{"formula": "InAlBN3", "sg": "P3m1", "xc": "DFT-r2SCAN", "volume [Å³/atom]": 10.5}
{"formula": "8H-SiC", "sg": "P63mc", "xc": "PET-OMAD-S (machine-learned potential)", "volume [Å³/atom]": 10.3, "experimental value": "volume 10.34 Å³/atom (8-layer polytype, diffraction)"}
{"formula": "tungsten disulfide", "sg": "No. 194", "case": "(0001) plane strained biaxially by +1.5%", "xc": "GW (G0W0 from LDA)", "theoretical energy gap [eV]": 1.34, "experimental value": "unstrained WS2 (P63/mmc): band gap 1.35 eV (indirect)"}
{"formula": "TaSbO5", "sg": "Pmma", "xc": "vdW-DF-cx", "volume [Å³/atom]": 14.2}